With BEEF-vdW, we obtain for YZrAs (I4/mmm) a density of states within about 0.4 eV of the Fermi level of 0.855 states/eV per atom.

Calculations on ordered ZnS0.75Se0.25 (P3m1) with vdW-DF-cx yield a volume of 20.2 Å³/atom.

Calculations on TaTe4 (P4/mcc) (under uniaxial strain of +0.8% in the [001] direction) with r²SCAN yield a lattice constant a of 6.613 Å, a lattice constant c of 6.970 Å, a density of 7.532 g/cm³, a mean distance to the nearest neighbour of 2.894 Å, a shortest distance from Ta to its first shell of neighbours of 2.894 Å and a longest distance from Ta to its first shell of neighbours of 2.894 Å. In experiments on unstrained TaTe4 (P4/mcc), a = 6.515, c = 6.811 Å (X-ray diffraction).

Calculations on Cs3Ag2Cl2Br3 (I4/mmm) (under uniaxial strain of -2% in the [110] direction) with GGA-PBEsol yield a volume of 35.1 Å³/atom.

Calculations on MnAu5 (P-62m) with GGA-PBEsol yield a transverse speed of sound in a polycrystal of 1.418 km/s and an elastic Debye temperature of 187.3 K.

With HSE, we obtain for CaNiCu2 (R3m) a lowest optical phonon at the zone centre (negative if imaginary) of 85.89 cm⁻¹.

Calculations on Sr3Ca3Pt3Ag2Au (C2) with r²SCAN yield a formation energy of -0.70 eV/atom.

Calculations on ordered PbSi1.5Ge2.5 (R3m) with PET-OMat-S (machine-learned potential) (remark: without LO-TO splitting) yield a highest zone-center phonon of 363 cm-1.

With GGA-PBEsol, we obtain for WRuN2 (P3m1) a density of states within about 0.2 eV of the Fermi level of 0.563 states/eV per atom, a mean Fermi velocity of 3.758 10⁵ m/s, a shear modulus (Hill average) of 85.69 GPa, a Young's modulus (Hill average) of 234.2 GPa, an elastic constant C11 of 386.0 GPa and an elastic constant C12 of 169.4 GPa.

Calculations on MgZn3S2Se2 (Pm) with r²SCAN yield a formation energy of -1.04 eV/atom.

With HSE, we obtain for ZnSnF6 (R-3) a calculated smallest direct gap of 6.345 eV.

With HSE, we obtain for Ba2SrO3 (P-3m1) a calculated smallest direct gap of 3.771 eV.

Calculations on Na2BaO2 (P-3m1) with GGA-PBEsol (remark: doubtful) yield a hole mass (harmonic mean over directions) of 2.099 m_e.

With BEEF-vdW, we obtain for K2BaO2 (P-3m1) a shear modulus (Hill average) of 13.33 GPa, a Young's modulus (Hill average) of 32.90 GPa, an elastic constant C11 of 63.77 GPa, an elastic constant C12 of 24.07 GPa and an elastic constant C13 of 15.46 GPa.

With LDA, we obtain for Ca3GeO (Imma) a volume of 20.0 Å³/atom. Experimentally, Ca3GeO (Pm-3m) has a volume of 21.14 Å³/atom (diffraction).

With PET-OMAD-S+D3(BJ) (machine-learned potential), we obtain for Si2STeSe2 (Cm) a volume of 25.6 Å³/atom.

Calculations on CdI2-type GeI2 with rev-vdW-DF2 yield a volume of 35.6 Å³/atom. In experiments on GeI2 (P-6m2), the volume is 32.94 Å³/atom (diffraction).

Calculations on NbGeSe (P4/nmm) with LDA (remark: doubtful: the cells may differ in a second way, such as a distortion that only some of them made, so their differences needn't come from the stated change) yield a density of states within about 0.4 eV of the Fermi level of 0.508 states/eV per atom.

Calculations on CaCu2GeSi (I4mm) with MACE-MPA-0 (machine-learned potential) yield an elastic constant C44 of 49.38 GPa, a Poisson's ratio (Hill average) of 0.278, a longitudinal speed of sound in a polycrystal of 5.297 km/s, a transverse speed of sound in a polycrystal of 2.936 km/s and an elastic Debye temperature of 377.4 K.

Calculations on KNa4CuO2Se (P4/mmm) (under uniaxial strain of +3% in the [001] direction, other dimensions fixed) with HSE yield a calculated smallest direct gap of 2.756 eV.

Calculations on SrAgGaN (P4/nmm) (on the lattice of SrCuGaN) with r²SCAN (remark: doubtful) yield a density of states within about 0.2 eV of the Fermi level of 0.214 states/eV per atom.

With HSE12s, we obtain for Zr2ZnN (R-3m) a density of states within about 0.2 eV of the Fermi level of 0.375 states/eV per atom and a mean Fermi velocity of 4.919 10⁵ m/s.

Calculations on CuGe2P3 (Imm2) with AM05 yield a formation energy of -0.05 eV/atom.

Calculations on RbNaPdC2 (P3m1) with GGA-PBEsol yield a formation energy of 0.14 eV/atom.